NaNO2 (sodium nitrite) (Imm2) was studied in PET-MAD, Reuss's bound at 300 K, on a structure that the potential relaxed and DFT didn't, where its bulk modulus B_0 equals 22 GPa. Measurements on NaNO2 (Imm2) find a bulk modulus of 21.9 GPa (single crystal, X-ray diffraction in a diamond anvil cell).